Formula; Symmetry; System; Method; Remark; Result; experiment
Mn2Ga3; P-3m1, No. 164; -3.6% biaxial strain in the (0001) plane; DFT-LDA; -; V/N 13.1 A^3/atom; -
C6H2B2Cl2Se4; P-1, No. 2; at 2 GPa; r²SCAN+D3(BJ); doubtful; harmonic mean of the directional hole effective masses 1.950 m_0; -
β-MgMoO4; -; +1.5% uniaxial strain along [100]; r²SCANh; -; calculated Eg 5.09 eV; unstrained MgMoO4 (C2/m): band gap = 4.97 eV (single crystal, optical absorption edge)
Ba2Mg4GaSn3; P-4m2, No. 115; -; r2SCAN meta-GGA; -; V/N 28.4 A^3/atom; -
TiRuSi; P-62m, No. 189; -; mBEEF; -; V/N 14.0 A^3/atom; TiRuSi (Ima2): volume = 14.16 Å³/atom (diffraction)
FeCoNi2B4; Pm, No. 6; +3% uniaxial strain along [100]; r2SCAN meta-GGA; -; V/N 7.8 A^3/atom; -
MgZr2Pt9; P4/mmm, No. 123; +1% biaxial strain in the (110) plane; PET-MAD-S 1.6 (machine-learned potential); -; "total energy per atom referenced to zero strain 2.766 meV/atom; mean in-plane stress (negative in compression) 2.748 GPa"; -
SrI2; R-3m, No. 166; -; rev-vdW-DF2; -; "G_Hill 5.85 GPa; Young's modulus E in the Hill approximation 15.07 GPa; second-order elastic constant C11 23.43 GPa; second-order elastic constant C12 8.04 GPa; second-order elastic constant C13 7.67 GPa"; -
ZrIrCuIn; F-43m; -; DFT (PBEsol); -; lowest ω_opt(Γ) (< 0 if imaginary) 91.57 cm^-1; -
MgCo2Sn; P4/mmm, No. 123; -; PBEsol+DMFT; -; "max. long-lived d moment (PM state) 0.235 μB; largest instantaneous d-shell magnetic moment 1.334 μB; quasiparticle mass enhancement 1/Z 1.637"; -
KMn2F7; Cmmm, No. 65; -; DFT-LDA; -; "DOS near EF (about ±0.2 eV) 0.189 states/eV per atom; spin polarization near EF 100 %; largest single-site spin moment (m_max) 3.647 μB"; -
Ga2Sc4N3P3; P3m1, No. 156; -; PET-MAD-S 1.6 (machine-learned potential); -; formation energy per atom -1.05 eV atom⁻¹; -
V2CrB6; P6/mmm, No. 191; -; MACE-MPA-0 (machine-learned potential); -; V/N 7.7 A^3/atom; -
Sr2BiSbO2S3; P-1, No. 2; P-1 order with 60% unlike pairs; DFT (PBEsol); doubtful: it relaxed to a cell whose proportions differ from the given one's by over 8%; formation energy per atom -1.59 eV atom⁻¹; -
CH2ClI; Pna21, No. 33; -0.5% biaxial strain in the (001) plane; HSE06+D3(BJ); -; V/N 19.4 A^3/atom; unstrained CH2ClI (Pna21): volume = 20.71 Å³/atom (180 K, diffraction)
NiTa2Se6; C2/m, No. 12; at 0.5 GPa; HSE06 hybrid DFT; -; DOS near EF (about ±0.2 eV) 0.142 states/eV per atom; -
Mn2CuIn; F-43m; -; SevenNet-l3i5 (machine-learned potential); -; bulk elastic modulus 58 GPa; -
C6H2Br2N2O; P212121; at 1 GPa; PET-OMat-S+D3(BJ) (machine-learned potential); -; V/N 13.2 A^3/atom; C6H2Br2N2O (P212121) at ambient pressure: volume = 13.87 Å³/atom (200 K, diffraction)
wurtzite ZnS; -; -; DD-r²SCANH; -; calculated Eg 3.80 eV; band gap = 3.91 eV (2H, 2 K, gap at Gamma)
Hf4WMn5; P4/mmm, No. 123; -; DFT (PBEsol); without LO-TO splitting; highest optical phonon frequency at Γ 293 cm^-1; -
Ga3BN2Sb2; Pm, No. 6; -; sX-LDA; -; calculated Eg 0.00 eV; -
SiO2; Ama2; -; DFT (PBEsol); -; "harmonic mean of the directional hole effective masses 4.111 m_0; median energy of optical transitions 12.83 eV"; -
ZrO2; -; sheet; DFT-LDA; -; valence band maximum below the vacuum level 8.18 eV; -
Ti5Ta; P-62m; -2.4% uniaxial strain along [0001]; r2SCAN meta-GGA; -; "DOS near EF (about ±0.2 eV) 1.335 states/eV per atom; total energy per atom referenced to zero strain 5.615 meV/atom; uniaxial stress σ (positive in tension) -4.369 GPa"; -